Calculated properties

Within DFT (PBEsol), a (010)-oriented surface of ordered PbS₀.₂₅Se₀.₂₅Te₀.₅ in #12 (4.4 Å thick) is found to have an ionization energy of 4.76 eV.
Within DFT (PBEsol), a silver substitutional on mercury (AgHg) in YHg₃ in #194 (on 1 of 18 sublattice sites) is found to have a density of states within about 0.4 eV of the Fermi level of 0.524 states/eV per atom.
GeSe in #44 was studied in HSE06 hybrid DFT, where its calculated band gap equals 1.06 eV. Experimentally, GeSe (Pnma) has a band gap of 1.0 eV (single crystal, optical absorption).
A sulfur substitutional on phosphorus (SP) (next to 1 Al and 3 Ga) in GaAl₂PAs₂ in #156 (on 1 of 8 sublattice sites) was studied in r2SCAN meta-GGA, where its lattice constant a equals 3.975 Å, its lattice constant c equals 19.32 Å, its mean distance from the doped site to its 4 nearest neighbours equals 2.480 Å and its change in volume per atom equals 0.047 %.
Mn substituting for Sn in rock-salt SnTe in Fm-3m (1 in 16) was studied in MACE-MPA-0 (machine-learned potential), where its substitution energy equals 0.55 eV.
The (001) surface of ScFe4Si2 in P42/mnm (7.4 Å film) was studied in HSE06 hybrid DFT, where its calculated band gap equals 0.00 eV.
Neutral copper in an interstitial position (Cuᵢ) in RaCoTeO₆ in #149 (27-site supercell, all Δμ = 0 relative to the elemental phases) was studied in LAK (remark: doubtful: it includes the strain energy of another functional's geometry), where its formation energy equals 2.08 eV.
Within vdW-DF2, Bi substituting for Se (next to 3 Sn) in a sheet of Sn3TeSe8 (1 in 24) (remark: doubtful) is found to have a work function of 6.20 eV.
A lithium substitutional on magnesium (LiMg) (site 1 of 2) in Mg₃Pt₁₂Au in #123 (on 1 of 6 sublattice sites) was studied in r2SCAN+D3(BJ)+SOC, where its density of states within about 0.4 eV of the Fermi level equals 0.774 states/eV per atom.
Within DFT (PBEsol), a (100) film of PdNiP (about 14 Å thick (on the ordered crystal's own axes), with Pt for the outermost Ni) is found to have a mean distance to the nearest neighbour of 2.263 Å, a height between the outermost atoms of 13.74 Å and a distance from a replaced site to the nearest atom of the rest of the film of 2.256 Å.
A two-dimensional crystal of ordered Hf₀.₅Zr₀.₅VSe₄ in #12 (number of layers: 1) was studied in r2SCAN+D3(BJ), where its mean distance to the nearest neighbour equals 2.565 Å, its height between the outermost atoms equals 3.210 Å, its lattice constant a equals 3.593 Å and its lattice constant b equals 12.48 Å.
Ga₂In₂B₂AsSb₅ in #25 was studied in DFT (PBEsol), where its formation energy equals 0.14 eV per atom.